Simulation summary

At the DFT (PBEsol) level, NbVO4 in Cmmm, #65 ([001] axis strained uniaxially by +2.25%) shows a cell volume per atom of 11 Å³/atom.

According to DFT-LDA, SnS2 in Fd-3m, #227 has a cell volume per atom of 22 Å³/atom.

According to MS2, CsKCl2 in R-3m, #166 (+1% (0001) biaxial strain) has a cell volume per atom of 37 Å³/atom.

According to DFT-LDA, α-cristobalite-like CO2 has a cell volume per atom of 7 Å³/atom. Experiment gives CO2 (Pa-3) a volume of 14.82 Å³/atom (150 K, diffraction).

At the PET-OMat-S (machine-learned potential) level, InAl3P2As2 in Pmm2 shows a cell volume per atom of 23 Å³/atom.

According to PET-OMat-S (machine-learned potential), CoTe in P6_3/mmc, #194 (pressure: 2 GPa) has a cell volume per atom of 17 Å³/atom.

At the DFT (PBEsol) level, Si5C4Ge in Cm, #8 (+1.6% (001) biaxial strain) shows a cell volume per atom of 12 Å³/atom.

At the EAM (force field) level, CoAl3 in P4/mmm, #123 shows a cell volume per atom of 15 Å³/atom.